According to GGA-PBEsol, Au2CuSn3 (Cm) (ε_biax = -2% in the (010) plane) has an energy relative to the unstrained cell of 6.536 meV/atom and a mean in-plane stress, positive in tension of -2.639 GPa. According to SevenNet-0 (machine-learned potential), Na6AsBi (P-6m2) has a bulk modulus of 17 GPa. According to GGA-PBEsol, In2AlP2Sb (Imm2) (+1.5% biaxial strain in the (100) plane) has a lattice constant a of 4.150 Å, a lattice constant b of 4.297 Å, a lattice constant c of 18.14 Å, a density of 4.521 g/cm³, a mean distance to the nearest neighbour of 2.540 Å and a shortest distance from In to its first shell of neighbours of 2.563 Å. At the PBE+D3(BJ) level, WReSe4 (P-6m2) shows a volume of 20 Å³ per atom. According to r²SCANh, SnZrO3 (Pm-3m) (initialized in Pm-3m symmetry) has a calculated smallest direct gap of 2.698 eV. According to GGA-PBE, Fe2MnAlO6 (P4/mmm) (at a pressure of 8 GPa) has a density of states within about 0.2 eV of the Fermi level of 0.726 states/eV per atom and a spin polarisation near the Fermi level of -42.00 %. At the GGA-PBE level, GaAl (R-3m) shows a volume of 18 Å³ per atom. At the LDA level, CaYAl8 (Cmmm) (under uniaxial strain of +2.4% in the [010] direction) shows a volume of 20 Å³ per atom. At the GGA-PBE level, W4GeSi7 (Pm) (sheared by +3.6% between the [100] and [010] axes) shows a density of states within about 0.4 eV of the Fermi level of 0.159 states/eV per atom, an energy relative to the unstrained cell of 10.23 meV/atom and a shear stress of 6.487 GPa. At the WC level, SnSi5C3Ge3 (P3m1) (remark: doubtful) shows a density of states within about 0.4 eV of the Fermi level of 0.276 states/eV per atom. At the PBE+rVV10L level, Sr3GaNbO7 (I4mm) (remark: doubtful: it includes the strain energy of another functional's geometry) shows an energy of formation of -2.7 eV per atom. According to GGA-PBE, NdB6 (Pm-3m) has a density of states at the Fermi level of 0.879 states/eV per atom, a spin polarisation near the Fermi level of 91.56 % and a largest spin moment on one atom of 3.299 μB. Experiment gives NdB6 (Pm-3m) an ordered moment of 1.74 μB (for Nd, roughly). According to PET-OMat-S (machine-learned potential), HgMn3S2Te2 (P3m1) has a shear modulus (Hill average) of 11.98 GPa, a Young's modulus (Hill average) of 32.71 GPa, an elastic constant C11 of 55.46 GPa, an elastic constant C12 of 30.49 GPa, an elastic constant C13 of 32.07 GPa and an elastic constant C33 of 66.33 GPa. According to GGA-PBE, AuCuSn2 (Pmma) has an energy of formation of -0.1 eV per atom. At the LDA level, MgZn2S3 (Cm) (ordered Imm2 structure) shows a calculated band gap of 2.5 eV. At the WC level, Hf4ZrC5 (I4/mmm) (remark: doubtful: it includes the strain energy of another functional's geometry) shows an energy of formation of -1.0 eV per atom. According to GGA-PBEsol, Sc2Hf3C4N (R3m) has a density of states within about 0.2 eV of the Fermi level of 0.265 states/eV per atom. At the GGA-PBEsol level, lead(II) oxide (PbO) (P42/mmc) shows a volume of 20 Å³ per atom. When PbO (P4/nmm) is measured, the volume is 19.83 Å³/atom (295 K, diffraction). At the LDA level, YScGa4N6 (Cm) (ε_biax = +0.8% in the (100) plane) shows a calculated band gap of 2.6 eV. According to PBE+D3(BJ), 3R-NbS2 (R3m) has a volume of 18 Å³ per atom. According to r²SCAN, Ga4P2AsSb (Pm) (remark: without LO-TO splitting) has a top optical phonon of 355 cm⁻¹. At the HSE06@PBE level, a sheet of MoTe4Br (+1% uniaxial strain in its plane, at right angles to a shortest lattice vector) shows a calculated smallest direct gap of 1.631 eV. At the PET-OMAD-S (machine-learned potential) level, a 2D sheet of yttrium chloride (YCl3) (isotropic in-plane strain of -1.5%) shows an energy relative to the unstrained cell of 1.657 meV/atom and a mean in-plane stress, positive in tension of -0.353 N/m. At the GFN1-xTB (tight binding) level, LiAg3Cl4 (P-43m) (ε_biax = -3% in the (001) plane) shows an energy relative to the unstrained cell of 2.273 meV/atom and a mean in-plane stress, positive in tension of -0.483 GPa.